Computed values

According to DFT-r2SCAN, Zr2FeGe (space group No. 11) has a V/N of 17.8 Å^3/atom.
At the GAM level, ZrNb2CN2 (space group I4/mmm) shows a V/N of 11.5 Å^3/atom.
According to r2SCAN+D3(BJ), AgAuAl2Se4 (space group I-4) has a V/N of 24.0 Å^3/atom.
According to DFT-HSE06, RuPSe (space group No. 14) has a V/N of 16.0 Å^3/atom.
According to DFT-r2SCAN, RhCu7 (space group No. 225) has a V/N of 11.8 Å^3/atom.
At the DFT-HSE06 level, BaCuSi (space group No. 187) shows a V/N of 25.5 Å^3/atom.
According to DFT-HSE06, RuRh3 (space group No. 65) has a V/N of 13.4 Å^3/atom.
According to DFT-r2SCAN, CsBrF2 (space group Pnnm) (at 4 GPa) has a V/N of 21.8 Å^3/atom.
At the LDA+U level, Sc2ZnSiO6 (space group R3) shows a V/N of 9.8 Å^3/atom.
According to r2SCAN+D3(BJ), Bi4Se4Br3Cl (space group Cm) has a V/N of 31.3 Å^3/atom.
At the DFT (LDA) level, Cu2CdSnSeTe3 (space group No. 8) (uniaxially strained by -3% along [010]) shows a V/N of 27.2 Å^3/atom.
According to DFT-PBEsol, Sr5CaAs4P2 (space group Amm2) has a V/N of 28.3 Å^3/atom.
According to HSE06+D3(BJ), Al4Ga2N3P3 (space group No. 8) has a V/N of 14.7 Å^3/atom.
At the DFT-r2SCAN level, Ti6Mn3Al2Tl (space group Cmmm) shows a V/N of 15.1 Å^3/atom.
According to DFT-HSE06, CaIr2As2 (space group No. 139) has a V/N of 18.9 Å^3/atom.
According to HISS, Na (space group Im-3m) (-0.75% biaxial strain in the (111) plane) (remark: doubtful: the k-mesh, or the interpolation on it, may be too coarse) has a V/N of 38.2 Å^3/atom. Measurements on unstrained Na (Im-3m) find a volume of 37.98 Å³/atom (78 K, diffraction).
According to DFT (LDA), HgZnS2 (space group Pna21) has a V/N of 21.5 Å^3/atom.
At the DFT (LDA) level, AlInN2 (space group P-4m2) shows a V/N of 12.4 Å^3/atom.
At the DFT-PBEsol level, LaRuBiO6 (space group P312) shows a V/N of 14.5 Å^3/atom.
According to DFT-PBEsol, SrCaMgAsSb (space group No. 36) has a V/N of 28.7 Å^3/atom.
At the GAM level, Ba2AlTe4 (space group No. 11) shows a V/N of 40.2 Å^3/atom.
According to DFT-PBEsol, TiCrRu5Ir (space group No. 38) has a V/N of 13.4 Å^3/atom.
According to HISS, Ba2CrSbO6 (space group No. 225) has a V/N of 12.8 Å^3/atom.
According to BEEF-vdW, Ru3Al2Si (space group No. 123) has a V/N of 13.2 Å^3/atom.
According to optPBE-vdW, KRb3Sr4BiAs3 (space group No. 107) has a V/N of 41.6 Å^3/atom.
According to DFT-r2SCAN, TlScF6 (space group No. 148) (remark: doubtful: two programs disagree under PBEsol) has a V/N of 15.3 Å^3/atom.
According to DFT-PBEsol, Mg2CuAlSe4 (space group No. 121) has a V/N of 23.6 Å^3/atom.
According to DFT (LDA), Mo2W2Se3S5 (space group Cm) has a V/N of 18.0 Å^3/atom.
At the DFT-PBEsol level, Nb2BSb (space group No. 194) shows a V/N of 16.1 Å^3/atom.
According to HSE06+D3(BJ), Sb2N4Se3S (space group Cm) has a V/N of 23.9 Å^3/atom.
At the PET-OMAD-S (machine-learned potential) level, VGa (space group No. 65) shows a V/N of 13.5 Å^3/atom.
At the PET-OMAD-S (machine-learned potential) level, Mg3BN3 (space group P4/mmm) (at 5 GPa) shows a V/N of 10.3 Å^3/atom. As measured, Mg3BN3 (P63/mmc) at ambient pressure has a volume of 12.46 Å³/atom (diffraction).